orthorhombic F8HfZr (C222) by HSE06@PBE -> calculated minimum direct energy gap 8.474 eV
rhombohedral GaInO3 (R3c) by HSE06@PBE -> calculated minimum direct energy gap 3.041 eV [measured: GaInO3 (β-Ga2O3 type, C2/m): band gap = 3.3 eV (approximate)]
tetragonal Br2ClCsPb (P4/mmm), at 0.5 GPa by HSE -> calculated minimum direct energy gap 2.473 eV [measured: Br2ClCsPb (alloy, Pnma) at ambient pressure: band gap = 2.59 eV]
CsLaTe2 (R-3m) by WC -> calculated minimum direct energy gap 1.925 eV
trigonal Cd2SeTe (P3m1), +2.4% biaxial strain in (0001), no Poisson relaxation by PBE+D3(BJ) -> calculated minimum direct energy gap 0.178 eV
tetragonal GeSi5 (I-4m2), -1.5% biaxial strain in (110), no Poisson relaxation by GW (G₀W₀@PBE) -> calculated minimum direct energy gap 0.986 eV
monoclinic Mo3O12W (Pm), -1.5% biaxial strain in (001), no Poisson relaxation by HSE06@PBE -> calculated minimum direct energy gap 3.614 eV
SnPtS4 (C2/m), +1.5% biaxial strain in the (001) plane by GW (G₀W₀@PBE) -> calculated minimum direct energy gap 1.969 eV
Cu2Se (Pn-3m) by HSE -> calculated minimum direct energy gap 2.978 eV [measured: Cu2Se (fluorite, Fm-3m): band gap = 1.2 eV (300 K, direct, uncertain)]
cubic O3SrTi (Pm-3m) by PBEsol0 -> calculated minimum direct energy gap 4.362 eV [measured: smallest direct gap = 3.77 eV (cubic perovskite, single crystal, 300 K, spectroscopic ellipsometry)]
monoclinic H2KNaTe2 (Pm), +1.2% [010] uniaxial strain by HSE06@PBE -> calculated minimum direct energy gap 2.891 eV
trigonal HgS2Se2Zn3 (P3m1) by r²SCAN -> calculated minimum direct energy gap 1.213 eV